According to DFT (r2SCAN), chalcopyrite ZnSiP2 has a smallest zone-centre mode Grüneisen parameter γ_i (ω > 50 cm⁻¹) of -0.51, a mode Grüneisen parameter γ_i for the highest zone-centre optical mode of 1.33, a pressure coefficient of the highest zone-center phonon frequency of 6.95 cm⁻¹ per GPa, a maximum phonon frequency ω_max at the Gamma point (no NAC) of 489 1/cm, a dω/dP of the highest Raman-active mode of 6.95 cm⁻¹ per GPa and a bulk modulus K under hydrostatic loading of 94 GPa. In experiments on ZnSiP2 (I-42d), the highest zone-centre phonon is 494 cm⁻¹ (optical phonon spectroscopy).
According to DD-r2SCANH with spin-orbit coupling, AlLa3O6 (Cmc2_1) has a computed band gap of 6.9 eV.
According to PBEsol, with the gap widened to HSE06's, CdGaAsS (R3m) has an optical dielectric constant ε_∞ with the gap opened to match HSE06 of 8.8 and a static dielectric constant ε_0 with a scissor correction to the HSE06 gap of 12.1.
According to DFT (r2SCAN), Al4InRh5 (P4/mmm) has a width of the photon-energy interval showing hyperbolic behaviour of 0.00 eV, a chroma of 4, a lightness index L* of 75, a CIE a* of 0.00, a CIELAB b* of 4 and a minimum plasma energy over polarizations of 4.57 eV.
According to r2SCAN+rVV10, V2ZrTe4 (C2/m) has a maximum local moment m_max of 2.36 Bohr magnetons, a magnetization of 0.00 T, an abs((N_↑ − N_↓)/(N_↑ + N_↓)) at E_F of 0.00 % and an E(lowest non-FM order) − E(FM) of -77 meV per magnetic atom.
At the DD-RSH-CAM with spin-orbit coupling level, ZnMg3S4 (P-43m) shows a computed band gap of 5.1 eV.
According to r2SCAN+rVV10, a (010)-oriented surface of Li2CsBS3 (Pnma) has a specific surface energy of 0.4 J/m^2.
At the DFT (r2SCAN) level, LiNiCu3 (Cmcm) shows a heat of formation of 0.0 eV atom⁻¹.
According to r2SCAN+U, CuCl2O6 (P2_1) has a volume per atom of 14 Å3/atom.
At the r2SCAN+DMFT at 600 K with no U on the anions and a fixed double counting, paramagnetic, from the conductivity under 0.5 eV level, Zr2CoSe4 (C2/m) shows a DMFT plasma frequency from the optical conductivity below 0.5 eV of 2.87 eV.
According to r2SCAN+U, ZrMnO3 (R3c) has a density of 5.28 g/cm^3 and a signed distance to the hull of all other phases (positive above) of 28 meV atom⁻¹.
At the HSEsol level, MgB2O4 (C2/c) shows a heat of formation of -2.7 eV atom⁻¹.
At the DFT (r2SCAN) level, Bi3Np (Pm-3m) shows a volume per atom of 30 Å3/atom.
At the hybrid DFT (HSE06) level, TiGa4O8 (C2/m) shows a 300 K lattice thermal conductivity (LTC) along a from the Peierls–Boltzmann equation using HSE06 of 5.14 W/(m K), a κ_ph,b (300 K, HSE06 BTE) of 16.79 W/(m K), a κ_L,c (300 K, BTE, HSE06) of 7.38 W/(m K), a cutoff MFP giving half of the total lattice thermal conductivity at 300 K by the BTE with the HSE06 hybrid functional of 32.4 nm, an isotopically pure mean κ_L at 300 K (HSE06, BTE) of 9.95 W/(m K) and a HSE06-BTE ratio of four-phonon to total scattering for heat-conducting modes at T = 300 K of 11.4 %.
At the DD-r2SCANH with spin-orbit coupling level, Rb2Zn2O3 (P21/c) shows a computed band gap of 4.3 eV.
At the DFT (r2SCAN) level, B2 IrSc shows a product of bulk resistivity and electron mean free path of 29.4 10⁻¹⁶ Ω m², a ρλ figure of merit along the optimum axis of 29.4 10⁻¹⁶ Ω m², a ρλ along the worst axis of 29.4 10⁻¹⁶ Ω m² and a current spin polarisation (positive for majority spin) of 0.00 %.
According to r2SCAN+rVV10, without spin-orbit coupling, at 300 K, Y3LaS6 (P2_1/m) has an electron DOS mass of 0.81 m0 and a DOS effective mass m_d* for holes of 0.85 m0.
At the r2SCAN, from the Fermi surface level, InPd2As (P2_1/c) shows an average Drude plasma frequency of 3.68 eV.
According to r2SCAN+rVV10, chalcopyrite CdGeAs2 (I-42d) has a volume per atom of 25 Å3/atom.
According to a thermal average over PBEsol's bands (fitted to HSE06's), CaZn2As2 (P-3m1) has an electron conductivity mass m*_c from the HSE06 band structure of 0.247 m0.
According to HSE06, intrinsic part, bands filled at 300 K, NiBiSe (P2_13) (remark: without its moments) has a spin Hall conductivity σ_SH from the HSE06 hybrid functional of 473 ħ/e S/cm and a collinear spin Hall conductivity from HSE06 with spins parallel to the spin current of 9 ħ/e S/cm.
At the DFT (r2SCAN) level, Suzuki phase CdNa6Cl8 shows a bulk modulus B of 23 GPa.
According to DFT (r2SCAN), ZrFeIr (Imma) has a maximum local moment m_max of 2.79 Bohr magnetons, a magnetization of 0.00 T, an abs((N_↑ − N_↓)/(N_↑ + N_↓)) at E_F of 0.00 % and an E(lowest non-FM order) − E(FM) of -10 meV per magnetic atom.
According to a photodiode's simulation (drift-diffusion from r2SCAN+rVV10 and HSE06, with an input set by hand), beta-GeS2 (P21/c) (wavelength: 355, thickness: 2000, diameter: 50, bias: 3, gap: HSE06, bands: semilocal, hole mobility: 10.5) (remark: with an input set by hand) has a photodiode 3 dB bandwidth of 1.01 GHz, a QE at 355 nm of 15 %, a bandwidth × quantum efficiency of 0.15 GHz and a saturation current density J_sat of 141.4 A/cm².